Computed values

At the r²SCAN level, Ti substituting for W in NiWO4 (P2/c) (1 in 4) (remark: not the ground state) shows a lattice constant a of 4.500 Å, a lattice constant b of 5.551 Å, a lattice constant c of 4.907 Å, a mean distance from the doped site to its 6 nearest neighbours of 1.991 Å and a change in volume per atom of -3.647 %.
According to GGA-PBEsol, Ag substituting for Mn in MnBiVO5 (P1) (1 in 4) has a substitution energy of 2.03 eV.
At the r²SCAN level, the (100) face of tetragonal CaHfV$_{2}$O$_{8}$ (#119) (thickness t = 10.5 Å) shows an electron affinity of 4.86 eV.
According to LDA, the (11$\bar{2}$0) face of kotulskite (PdTe) (#194) (thickness t = 10.4 Å) has a work function of 4.93 eV.
According to HSE, an Ir atom occupying a Co lattice site in tetragonal Co$_{2}$ZrSi$_{2}$ (#139) (with 25% iridium) has a density of states within about 0.4 eV of the Fermi level of 0.302 states/eV per atom.
At the HSE level, a Ga atom occupying an Al lattice site in tetragonal Y$_{3}$ZnAl$_{2}$ (#123) (1 out of 8) shows a density of states within about 0.4 eV of the Fermi level of 0.401 states/eV per atom.
At the SevenNet-l3i5+D3(BJ) (machine-learned potential) level, rhombohedral BaSr$_{2}$Nb$_{2}$O$_{8}$ (#160) shows a highest zone-centre vibration of the computed cell of 880.5 cm⁻¹.
According to SG4, NiBi4 (P4/nbm) has a calculated band gap of 0.00 eV.
In the lab, Ca2AlNbO6 (P21/c) shows a = 5.378, b = 5.415 Å (X-ray powder diffraction, on the paper's own axes). At the r²SCAN level, double perovskite Ca$_{2}$AlNbO$_{6}$ shows a lattice constant a of 5.360 Å, a lattice constant b of 5.425 Å and a lattice constant c of 9.297 Å.
At the r²SCAN level, an As atom occupying a vanadium lattice site in B2 VRu (#221) (1 out of 16) shows a density of states within about 0.4 eV of the Fermi level of 0.957 states/eV per atom, a spin polarisation near the Fermi level of 55.96 %, a net spin moment of the cell of 11.29 μB and a largest spin moment on one atom of 1.111 μB.
According to PET-OMat-S (machine-learned potential), the (101) face of tetragonal NaBeP (#129) (thickness t = 13.0 Å) has a surface energy of 0.70 J/m2.
At the r²SCAN level, monoclinic CuGeO$_{3}$ (#12) (remark: not the ground state; doubtful: it includes the strain energy of another functional's geometry) shows a formation energy of -1.32 eV/atom.
According to r²SCAN, trigonal BaMgAsH (#156) has a formation energy of -1.00 eV/atom.
At the GAM level, the (010) face of monoclinic TiWNi$_{2}$Si$_{2}$ (#11) (thickness t = 9.0 Å) (remark: doubtful: it includes the strain energy of another functional's geometry) shows a surface energy of 3.27 J/m2.
At the r2SCAN+D4 level, an I atom occupying a Cl lattice site in monoclinic Cs$_{4}$HClBr$_{2}$ (#10) (1 out of 4) (remark: doubtful: it includes the strain energy of another functional's geometry) shows a substitution energy of 0.95 eV.
According to PET-MAD-S 1.6 (machine-learned potential), the (101) face of tetragonal ScTi$_{2}$Ru$_{3}$ (#123) (thickness t = 11.7 Å) has a surface energy of 2.81 J/m2.
According to HISS, the (110) surface of Fr2NaInF6 (Fm-3m) (12.7 Å film) has an electron affinity of 1.88 eV.
According to r2SCAN+rVV10, a Cu atom occupying a Mn lattice site in cubic TlMnCl$_{3}$ (1 out of 6) has a net spin moment of the cell of 4 μB and a largest spin moment on one atom of 4.471 μB.
At the LDA level, tetragonal MnSi$_{2}$ (#139) shows a density of states within about 0.2 eV of the Fermi level of 0.357 states/eV per atom, a mean Fermi velocity of 3.782 10⁵ m/s, a spin polarisation near the Fermi level of 51.92 %, a largest spin moment on one atom of 0.918 μB, a magnetocrystalline anisotropy (positive for an easy axis) of 0.010 meV/atom and a magnetocrystalline anisotropy per volume (positive for an easy axis) of 0.133 MJ/m³.
According to HSE, tetragonal SrRu$_{2}$SiP (#107) has a density of states within about 0.2 eV of the Fermi level of 0.359 states/eV per atom.
At the GGA-PBEsol level, the (001) face of orthorhombic Au$_{5}$Ag$_{6}$Sn (#71) (thickness t = 6.1 Å) shows a surface energy of 1.19 J/m2.
According to HSEsol, RuNiGe4 (I4/mcm) has a density of states within about 0.4 eV of the Fermi level of 0.312 states/eV per atom.
At the PET-OMAD-S (machine-learned potential) level, an I atom occupying a Se lattice site in tetragonal CaLa$_{2}$Se$_{4}$ (#122) (1 out of 16) shows a substitution energy of 0.68 eV.
At the r²SCAN level, tetragonal LaLuB$_{4}$C$_{4}$ (#83) shows a formation energy of -0.52 eV/atom.
At the r²SCAN level, O substituting for C (next to 3 Hf and 3 Nb) in HfTaNb2C4 (R3m) (1 in 16) shows a density of states within about 0.4 eV of the Fermi level of 0.274 states/eV per atom.
At the r²SCAN level, orthorhombic ordered Mo$_{0.75}$W$_{0.25}$SiGe (#71) shows a density of 8.505 g/cm³, a mean distance to the nearest neighbour of 2.619 Å, a lattice constant a of 4.623 Å, a lattice constant b of 8.004 Å, a lattice constant c of 9.229 Å and a mean distance from Mo to its 10 nearest neighbours of 2.662 Å.
According to HSE, a neutral missing O atom (site 4 of 5) in monoclinic Lu$_{2}$AlNbO$_{7}$ (#8) (33 atoms per supercell) has a mean outward shift of the defect site's first shell of neighbours of -0.019 Å and a largest shift of a host atom of 0.202 Å.
According to PET-OMAD-S (machine-learned potential), tetragonal Zr$_{2}$TiSi$_{2}$ (#127) has a volume of 17.2 Å³/atom.
At the SevenNet-0 (machine-learned potential) level, monoclinic Sn$_{6}$S$_{2}$SeTe$_{3}$ (#12) shows a formation energy of -0.36 eV/atom.
At the HISS level, the (10$\bar{1}$0) face of trigonal BaMnP$_{2}$Se$_{8}$ (#147) (thickness t = 15.8 Å) shows an ionization energy of 6.42 eV.
At the DD-RSH-CAM level, neutral interstitial Nb in monoclinic TaNbO$_{5}$ (#10) (28 atoms per supercell) (remark: doubtful: the moment doesn't fit the electron count, so bands are partly filled on this k-mesh) shows a calculated widest gap near the Fermi level of 1.615 eV, a calculated gap between filled and empty levels of 0.000 eV, a net spin moment of the cell of 0.750 μB and a largest spin moment on one atom of 0.728 μB.
At the GGA-PBEsol level, an In atom occupying a Ga lattice site in rhombohedral Sc$_{4}$RhPd$_{2}$Ga (#166) (1 out of 4) shows a substitution energy of 0.50 eV.